DFT results

| Formula | Space group | System | Theory | Remark | Result | measured |
|---|---|---|---|---|---|---|
| TaRu | R-3m | - | DFT-LDA | - | calculated band gap 0.00 eV | - |
| Fe4NiPd3B8 | Cm | - | r2SCAN meta-GGA | - | volume 8.7 Å³ per atom | - |
| WAl12 | Im-3 | neutral Al interstitial, 26-atom cell | GGA-PBEsol | - | largest shift of a host atom 0.607 Å | - |
| hcp Lu(0001) surface | - | film 10.9 angstroms in thickness | GGA-PBEsol | - | density of states within about 0.2 eV of the Fermi level 2.326 states/eV per atom | - |
| alpha-LiAlO2 | R-3m | (11-20) surface, 12.7 Å film | HSE06 hybrid DFT | - | ionization potential 7.03 eV | - |
| Bi4PO4Cl(010) surface | C2/m | film 5.7 angstroms in thickness | vdW-DF-C09 | doubtful: it includes the strain energy of another functional's geometry | surface energy 0.93 J/m² | - |
| Y4P2Se3 | P-43m | - | GGA-PBE | - | energy of formation -1.23 eV per atom | - |
| Si3Ge | P-4m2 | - | Tersoff (force field) | - | highest zone-centre vibration of the computed cell 518.0 cm⁻¹; energy of mixing from Ge and Si in the Fd-3m structure 5.782 meV/atom | - |
| Mn2CoNiP2(100) surface | Pmn21 | film 6.8 angstroms in thickness | MACE-MPA-0 (machine-learned potential) | - | surface energy 1.83 J/m² | - |
| IrCoNiSi6 | Imm2 | neutral cobalt self-interstitial (Co_{i}), pure-element reservoirs, 36-atom supercell | r2SCAN meta-GGA | doubtful: it includes the strain energy of another functional's geometry | defect formation energy 0.33 eV | - |
| beta-BeO(001) surface | - | film 8.1 angstroms in thickness | SevenNet-l3i5 (machine-learned potential) | - | surface energy 1.64 J/m² | - |
| rock-salt LiBr | Fm-3m | - | GGA-PBE | - | volume 20.9 Å³ per atom | volume = 20.81 Å³/atom (diffraction) |